{"formula": "Cs4SiTe4", "sg": "P-43n", "xc": "HSE06", "computed smallest direct gap [eV]": 2.73}
{"formula": "Na2SiH6", "sg": "P-3m1", "xc": "HSE06", "computed smallest direct gap [eV]": 2.52}
{"formula": "orthorhombic bixbyite dimanganese trioxide", "xc": "r2SCAN+U", "computed smallest direct gap [eV]": 0.11, "experimental value": "Mn2O3 (ζ, perovskite, P-1): band gap = 0.45 eV (direct)"}
{"formula": "AlV3O6", "sg": "Ia-3", "xc": "r2SCAN+U", "computed smallest direct gap [eV]": 0.78}
{"formula": "K2Ag4CdF16", "sg": "P422", "xc": "HSE06", "computed smallest direct gap [eV]": 3.78, "ρ [g/cc]": 4.11, "formation energy with respect to competing phases [meV/atom]": 7}
{"formula": "Mn2Sn", "sg": "Fm-3m", "xc": "r2SCAN+rVV10", "computed smallest direct gap [eV]": 1.02}
{"formula": "ScIrS3", "sg": "P-1", "xc": "r2SCAN+rVV10", "computed smallest direct gap [eV]": 1.24}
{"formula": "Y2Ni2O5", "sg": "C2/m", "xc": "r2SCAN+U", "computed smallest direct gap [eV]": 3.56}
{"formula": "Mg5I2O12", "sg": "R-3", "xc": "HSE06", "computed smallest direct gap [eV]": 4.05}
{"formula": "GeTaN3", "sg": "C2/m", "xc": "r2SCAN", "computed smallest direct gap [eV]": 1.19}
{"formula": "cubic gallium(III) arsenide", "xc": "r2SCANh", "computed smallest direct gap [eV]": 1.49, "computed Eg (with SOC) [eV]": 1.38, "ρ [g/cc]": 5.31, "formation energy with respect to competing phases [meV/atom]": -482, "experimental value": "band gap = 1.43 eV (zincblende), band gap = 1.4 eV (300 K), density = 5.317 g/cm³ (zinc-blende, X-ray density from lattice constant)"}
{"formula": "V2SiO4", "sg": "Fd-3m", "xc": "HSE06", "computed smallest direct gap [eV]": 3.08}
{"formula": "SnOS", "sg": "Pnma", "xc": "r2SCAN+rVV10", "computed smallest direct gap [eV]": 0.78}
{"formula": "BaTiS3", "sg": "P63cm", "xc": "r2SCANh", "computed smallest direct gap [eV]": 0.93, "computed Eg (with SOC) [eV]": 0.93, "ρ [g/cc]": 3.97, "formation energy with respect to competing phases [meV/atom]": -11, "experimental value": "band gap = 0.28 eV (quasi-1D hexagonal, optical absorption), band gap = 0.3 eV (hexagonal room-temperature phase, 300 K, scanning tunnelling spectroscopy)"}
{"formula": "Ba2V2Se5", "sg": "Pbam", "xc": "r2SCAN", "computed smallest direct gap [eV]": 0.20}
{"formula": "BaGeIrO6", "sg": "P-31c", "xc": "HSE06", "computed smallest direct gap [eV]": 1.76}
{"formula": "ZnTa2N4", "sg": "R-3", "xc": "r2SCAN", "computed smallest direct gap [eV]": 3.05}
{"formula": "Ga2V3S6", "sg": "P-3m1", "xc": "HSE06", "computed smallest direct gap [eV]": 1.49}
{"formula": "Ca2OSe", "sg": "Pmmn", "xc": "r2SCAN", "computed smallest direct gap [eV]": 2.66}
{"formula": "SbI2Cl", "sg": "P-1", "xc": "HSE06", "computed smallest direct gap [eV]": 2.84}
{"formula": "AlTi3S6", "sg": "P-1", "xc": "r2SCAN", "computed smallest direct gap [eV]": 0.18}
{"formula": "Rb4MoS5", "sg": "P21", "xc": "HSE06", "computed smallest direct gap [eV]": 1.14, "computed Eg (with SOC) [eV]": 1.02}
{"formula": "Rb2PuCl6", "sg": "Fm-3m", "xc": "HSEsol", "computed smallest direct gap [eV]": 3.21, "computed Eg (with SOC) [eV]": 3.37, "ρ [g/cc]": 3.79, "formation energy with respect to competing phases [meV/atom]": -25}
{"formula": "Ti2O3 (titanium sesquioxide)", "sg": "P21", "xc": "r2SCAN+U", "computed smallest direct gap [eV]": 0.74}